Calculated properties

hcp Mg (P63/mmc) by PBEsol -> mass per unit volume 1.796 g/cm³, average distance from each atom to its closest neighbor 3.145 Å, cell parameter a 3.190 Å, cell parameter along the c axis 5.098 Å, average distance from the Mg site to its 12 nearest neighbors 3.168 Å; vs experiment: density = 1.74 g/cm³ (hex), a = 3.2, c = 5.2 Å
PtK2C2 (P-3m1) by PBEsol -> mass per unit volume 4.213 g/cm³, average distance from each atom to its closest neighbor 2.100 Å, cell parameter a 5.110 Å, cell parameter along the c axis 5.183 Å, average distance from the K site to its 9 nearest neighbors 3.244 Å; vs experiment: a = 5.123 Å (298 K, neutron powder diffraction)